{"compound": "Rh₆SnPb", "space_group": "Cm", "method": "HSE", "density of states within about 0.4 eV of the Fermi level [states/eV per atom]": 0.757}
{"compound": "PtPd₂Al", "space_group": "P4/mmm", "method": "PET-OMat-S (machine-learned potential)", "formation energy [eV per atom]": -0.66}
{"compound": "RhCd3Cu4", "space_group": "I4/mmm", "system": "on the lattice of RhAu3Cu4", "method": "r²SCAN", "density of states within about 0.2 eV of the Fermi level [states/eV per atom]": 0.386}
{"compound": "C34H22S4", "space_group": "C2/m", "system": "at 1.5 GPa", "method": "rVV10", "lattice constant a [Å]": 10.12, "lattice constant b [Å]": 20.65, "lattice constant c [Å]": 5.762, "density [g/cm³]": 1.558, "mean distance to the nearest neighbour [Å]": 1.196, "shortest distance from S to its first shell of neighbours [Å]": 1.760, "measured": "C34H22S4 (C2/m): a = 10.868, b = 20.973, c = 5.946 Å (single crystal, 150 K, single-crystal X-ray diffraction, on the paper's own axes)"}
{"compound": "In₃GaAs₃Bi", "space_group": "Cm", "method": "PET-MAD-S 1.6+D3(BJ) (machine-learned potential)", "bulk modulus [GPa]": 51}
{"compound": "ZrW₂VC₄", "space_group": "C2/m", "method": "MACE-MPA-0 (machine-learned potential)", "formation energy [eV per atom]": -0.31}
{"compound": "Ta₅VCr₂", "space_group": "I4/mmm", "system": "under biaxial strain of +3% in the (110) plane", "method": "r²SCAN", "density of states within about 0.2 eV of the Fermi level [states/eV per atom]": 1.179, "energy relative to the unstrained cell [meV/atom]": 21.15, "mean in-plane stress, positive in tension [GPa]": 7.877}
{"compound": "VRe₈", "space_group": "I4/mmm", "method": "PET-OMat-S (machine-learned potential)", "lowest optical phonon at the zone centre (negative if imaginary) [cm⁻¹]": -107.6}
{"compound": "HfFe₂B₂", "space_group": "I4/mmm", "system": "under biaxial strain of -0.75% in the (001) plane", "method": "GGA-PBEsol", "density of states within about 0.4 eV of the Fermi level [states/eV per atom]": 0.618, "largest spin moment on one atom [μB]": 1.430, "magnetocrystalline anisotropy (positive for an easy axis) [meV/atom]": 0.086, "magnetocrystalline anisotropy per volume (positive for an easy axis) [MJ/m³]": 1.375, "orbital moment of the most magnetic element [μB]": 0.035, "energy relative to the unstrained cell [meV/atom]": 1.947}
{"compound": "InGa₄AsPSb₃", "space_group": "P1", "system": "in the unit cell of InAl₄AsPSb₃", "method": "GGA-PBEsol", "calculated band gap [eV]": 0.00}
{"compound": "In₂Al₃PAs₄", "space_group": "Imm2", "method": "TASK", "electron effective mass [electron masses]": 0.18}
{"compound": "GaAlPSb", "space_group": "P4̄m2", "method": "PET-OMAD-S (machine-learned potential)", "lowest optical phonon at the zone centre (negative if imaginary) [cm⁻¹]": 55.54}
{"compound": "α-uranium", "method": "PBEsol+SOC", "density of states within about 0.2 eV of the Fermi level [states/eV per atom]": 2.175, "mean Fermi velocity [10⁵ m/s]": 2.576, "shear modulus (Hill average) [GPa]": 127.0, "Young's modulus (Hill average) [GPa]": 303.0, "Poisson's ratio (Hill average)": 0.193, "longitudinal speed of sound in a polycrystal [km/s]": 4.035, "measured": "shear modulus = 85 GPa, Young's modulus = 205 GPa (polycrystal, 298 K, as cast), Poisson's ratio = 0.2 (α, polycrystal, 298 K, hot rolled), longitudinal speed of sound = 3370 m/s (α)"}
{"compound": "Ti₂VMoC₄", "space_group": "C2/m", "method": "HSE", "density of states within about 0.2 eV of the Fermi level [states/eV per atom]": 0.310}
{"compound": "Nb₆AgPd₃", "space_group": "Amm2", "method": "MS0", "volume [Å³ per atom]": 16.8}
{"compound": "Al3Se2S", "space_group": "C2/m", "system": "C2/m order", "method": "PET-MAD-S 1.6 (machine-learned potential)", "formation energy [eV per atom]": -0.55}
{"compound": "La₂CrAlO₆", "space_group": "P4/mmm", "system": "in the unit cell of Ac₂CrAlO₆", "method": "M05-2X", "largest spin moment on one atom [μB]": 2.827}
{"compound": "lead tungstate (PbWO₄)", "space_group": "I4₁/amd", "method": "DD-r2SCANH", "calculated smallest direct gap [eV]": 5.813, "measured": "PbWO4 (scheelite, I41/a): band gap = 3.9 eV"}
{"compound": "C₅H₉NO₆S", "space_group": "P1̄", "method": "r2SCAN+D4", "calculated smallest direct gap [eV]": 3.571}
{"compound": "BaScCuSe3", "space_group": "Cmcm", "system": "+3% uniaxial strain along [100]", "method": "GGA-PBEsol", "electron effective mass [electron masses]": 0.70}
{"compound": "Zr5Sb4", "space_group": "P63/mcm", "method": "PET-OMAD-S (machine-learned potential)", "volume [Å³ per atom]": 21.5}
{"compound": "Ba₃ScO", "space_group": "Pm3̄m", "method": "DFT-LDA", "volume [Å³ per atom]": 31.8}
{"compound": "Co₂NiCu₃", "space_group": "P3m1", "method": "TPSS", "density of states within about 0.2 eV of the Fermi level [states/eV per atom]": 0.801, "spin polarisation near the Fermi level [%]": -59.39, "largest spin moment on one atom [μB]": 1.787}
{"compound": "Sr₉Cd₄Bi₉", "space_group": "Pbam", "system": "under biaxial strain of +1% in the (010) plane", "method": "MGGAC", "density of states within about 0.4 eV of the Fermi level [states/eV per atom]": 0.283}